Simulation summary

At the PET-OMat-S (machine-learned potential) level, CoNi3B2 [Fmm2] shows a ΔEf of -0.26 eV atom⁻¹.

According to PET-OMat-S (machine-learned potential), RuCu₂Al intermetallic [R3̄m] has a ΔEf of -0.16 eV atom⁻¹.

At the DFT-LDA level, MnFe2Ru2Ni7 [Pmmm] (remark: doubtful: it includes the strain energy of another functional's geometry) shows a ΔEf of 0.09 eV atom⁻¹.

According to PET-MAD-S 1.6 (machine-learned potential), AlGaN2 [P4/mmm] has a ΔEf of -0.82 eV atom⁻¹.

According to MACE-MPA-0 (machine-learned potential), Si₂CO₆ [C222] has a ΔEf of -2.22 eV atom⁻¹.

According to LDA+SOC, the lead platinum sulfide PbPtS₄ [P3̄m1] (remark: doubtful: it includes the strain energy of another functional's geometry) has a ΔEf of -0.27 eV atom⁻¹.

At the GGA-PBE level, the nickel indium arsenide Ni₈In₂As [P4/mmm] shows a ΔEf of -0.12 eV atom⁻¹.

At the PBE+U level, K2MnNiF7 [Imma] shows a ΔEf of -2.82 eV atom⁻¹.

According to GGA-PBE, FeCoB2 [I-4m2] has a ΔEf of -0.38 eV atom⁻¹.

At the r2SCAN meta-GGA level, GeSi5N8 [I-4] shows a ΔEf of -1.00 eV atom⁻¹.

At the RPBE level, Ga₂NP [P3m1] shows a ΔEf of -0.20 eV atom⁻¹.

According to DFT-LDA, the tin germanide SnGe [P6₃mc] has a ΔEf of 0.04 eV atom⁻¹.

Experimentally, BiI (C2/m) has a formation enthalpy of -13.33 kcal/mol, or -0.289 eV/atom (298 K). According to SCAN, bismuth monoiodide [Fm3̄m] (remark: doubtful: it includes the strain energy of another functional's geometry) has a ΔEf of 0.23 eV atom⁻¹.

According to GGA-PBE, Fe5CoSe6 [P-3m1] has a ΔEf of -0.09 eV atom⁻¹.

According to r2SCAN meta-GGA, TiNbRu2 [Pmma] (remark: doubtful: it includes the strain energy of another functional's geometry) has a ΔEf of -0.55 eV atom⁻¹.

At the GGA-PBEsol level, AuGa₃ intermetallic [Fm3̄m] (remark: doubtful: it includes the strain energy of another functional's geometry) shows a ΔEf of -0.03 eV atom⁻¹.

At the GGA-PBE level, the zirconium tantalum germanide ZrTaGe₂ [Pmmm] shows a ΔEf of -0.31 eV atom⁻¹.

At the DFT-LDA level, the molybdenum vanadium tin sulfide MoVSn₂S₈ [C2/m] (remark: doubtful: it includes the strain energy of another functional's geometry) shows a ΔEf of -0.62 eV atom⁻¹.

At the PBE+D3(BJ) level, Ni₂SSe [P4mm] shows a ΔEf of -0.29 eV atom⁻¹.

According to MACE-MPA-0 (machine-learned potential), BaTiO2S [P4/mmm] has a ΔEf of -2.49 eV atom⁻¹.

At the revPBE level, the strontium lead zirconium oxide Sr₂PbZrO₆ [P4/mmm] (remark: doubtful: it includes the strain energy of another functional's geometry) shows a ΔEf of -2.29 eV atom⁻¹.

When HfSiO4 (I41/amd) is measured, the formation enthalpy is -2050 kJ/mol (powder, 298 K, drop solution calorimetry). At the GGA-PBEsol level, hafnium silicate [I4̄m2] shows a ΔEf of -3.06 eV atom⁻¹.

According to GGA-PBEsol, Ti₂HfCN₂ [I4/mmm] (remark: doubtful: it includes the strain energy of another functional's geometry) has a ΔEf of -1.57 eV atom⁻¹.

At the PET-OMAD-S (machine-learned potential) level, the silver indium selenide AgIn₅Se₈ [F4̄3m] shows a ΔEf of -0.46 eV atom⁻¹.